Computed values

With DFT-PBEsol, we obtain for PbZn5S3Se3 in Cm an E_form of -0.61 eV atom⁻¹.
With DFT-PBE, we obtain for titanium nitride in Fm-3m (fixed HfN cell) a density of electronic states g(E) within roughly 0.2 eV on either side of the Fermi level of 0.532 states/eV per atom and a Fermi-surface average of vF of 5.896 10⁵ m/s.
Calculations on Pt2Ni2GeSi3 in Pm (at p = 7.5 GPa) with PET-MAD-S 1.6 (machine-learned potential) yield a volume per atom of 13.3 Å³ per atom.
Experimentally, MgB2 (P6/mmm) has a density of 2.57 g/cm³ (hexagonal, 298 K) and a = 3.086, c = 3.524 Å (hexagonal AlB2-type, ceramic, X-ray diffraction). Calculations on hexagonal magnesium diboride with DFT-PBE yield a volumetric mass density of 2.649 g/cm3, a mean nearest-neighbour distance of 2.017 Å, a unit-cell parameter a of 3.076 Å, a cell parameter along the c axis of 3.514 Å and an average of the 12 shortest interatomic distances from the Mg site of 2.498 Å.
With PET-OMAD-S (machine-learned potential), we obtain for WTa4C5 in I4/m (+3% [001] uniaxial strain) a volume per atom of 11.0 Å³ per atom.
Calculations on HfZnO3 in R3c with DFT-PBE yield an E_form of -2.65 eV atom⁻¹.
Calculations on CoFe7 in P2/m with MEAM (force field) yield a frequency of the lowest Γ-point optical mode (negative values denote imaginary frequencies) of 82.07 cm⁻¹.
With DFT-PBE, we obtain for TiZrCr2N4 in Pmm2 (+1.5% uniaxial deformation along [010], cell otherwise fixed) a calculated VBM–CBM gap of 0.00 eV.